With SevenNet-0 (machine-learned potential), we obtain for HgTe (mercury telluride) [#136] (biaxial ε_∥ = +1%, (001) plane) a mean atomic volume of 39.4 Å³/atom. As measured, unstrained HgTe (F-43m) has a volume of 33.85 Å³/atom (diffraction). With PBEsol, we obtain for LaTiTaO6 [#163] (biaxial ε_∥ = -0.5%, (0001) plane) a lowest zone-center optical phonon frequency (negative if imaginary) of 14.29 cm^-1, a direction-averaged optical dielectric constant of 4.981, a directionally averaged long-wavelength refractive index of 2.232 and an optical anisotropy Δn (n_e − n_o) of -0.220. Calculations on AgGaTe2 [I-42d] with SCAN yield a formation energy per atom of -0.27 eV/atom. Experimentally, it has a formation enthalpy of -140.2 kJ/mol. Calculations on TiMo3C2N2 [#164] with MACE-MPA-0 (machine-learned potential) yield a lowest zone-center optical phonon frequency (negative if imaginary) of 70.09 cm^-1. With HSE06, we obtain for Rb2MnI4 [#139] (biaxial ε_∥ = -1.5%, (001) plane) a net magnetization of 0.00 μ_B/atom. With r2SCAN+D3(BJ), we obtain for Sr2GeSe4 [#11] a direction-averaged optical dielectric constant of 5.374 and a directionally averaged long-wavelength refractive index of 2.318. Calculations on In5P4As [Imm2] with PET-OMat-S+D3(BJ) (machine-learned potential) (remark: without LO-TO splitting) yield a maximum zone-center phonon frequency (no LO-TO splitting) of 331 cm^-1. With PBEsol, we obtain for In3As2Sb [#36] a calculated bandgap energy of 0.00 eV.